First-principles data

Formula & Symmetry & Case & Method & Result & experimental value \\
\hline
ILu₃O₄ & R-3m, No. 166 & - & GGA-PBE & crystal density 8.83 g/cc; decomposition energy ΔEd (compound minus competing phases) 125 meV/atom; cohesive energy 6.35 eV atom⁻¹ & - \\
La8Ru3I2Cl2 & C2/m & - & r2SCAN+rVV10 & net magnetic moment μ 0.00 Bohr magnetons per atom & - \\
PdTmZn & P-62m, No. 189 & - & GGA-PBE & V/N 19.3 Å3/atom & - \\
Mg₃NiO₄ & Pm-3m, No. 221 & transition: Néel & r2SCAN+U fit to orders & molecular-field Néel point (fit to ordered spin states) 496 K; Curie–Weiss temperature ΘCW from exchange parameters fitted to magnetic orderings -573 K; spin-wave bandwidth from exchange constants fitted to magnetic orderings 126 meV; spin-wave velocity (total-energy mapping) 46.4 km/s & - \\
divanadium phosphide (V₂P) & Pmmn, No. 59 & - & GGA-PBEsol & crystal density 5.97 g/cc; Fermi-level density of states 0.95 per eV per atom & - \\
O₆PbPd₂ & P-31m, No. 162 & - & HSE & calculated Eg 1.03 eV & - \\
Cl₈O₄W₃ & P1, No. 1 & - & DD-RSH-CAM with spin-orbit coupling & calculated Eg 2.06 eV & - \\
K8Na2O5 & I4/m & no spin & r²SCAN & V/N 19.9 Å3/atom & - \\
Eu₂LiN & P-3m1, No. 164 & - & r²SCAN & V/N 24.7 Å3/atom & - \\
rock-salt boron phosphide & - & - & GGA-PBE & V/N 10.1 Å3/atom & BP (F-43m): volume = 11.77 Å³/atom (diffraction) \\
Ta4Re3Cu & Im-3m & - & GGA-PBE & net magnetic moment μ 0.00 Bohr magnetons per atom & - \\
RbYTe2 & P-3m1 & - & HSE & calculated minimum direct band gap 2.47 eV & - \\
NaOs₂P₂ & I4/mmm, No. 139 & element: Os & PBEsol, harmonic & lowest Γ-point optical phonon frequency (PBEsol, negative if imaginary) 121 cm-1; highest Γ-point phonon frequency without LO-TO splitting (PBEsol) 439 cm-1; PBEsol-calculated frequency of the lowest-lying cell-doubling phonon (negative for an unstable mode) 64 cm-1; largest imaginary phonon frequency from PBEsol (shown as negative, 0 if none) 0 cm-1; maximum phonon frequency (PBEsol) 439 cm-1; PBEsol mean phonon frequency ⟨ω⟩ 236 cm-1 & - \\
EuFe₄P₁₂ & Im-3, No. 204 & - & r²SCAN & crystal density 5.25 g/cc; decomposition energy ΔEd (compound minus competing phases) -12 meV/atom; cohesive energy 4.14 eV atom⁻¹; Fermi-level density of states 0.22 per eV per atom & - \\
(H3O)2ThBr6 & P321 & - & r2SCAN+rVV10 & formation energy -1.15 eV atom⁻¹ & - \\
C₂HgO₆Sr & P2₁/c, No. 14 & - & DD-r2SCANH with spin-orbit coupling & DD-r2SCANH minimum direct gap minus fundamental gap 0.14 eV & - \\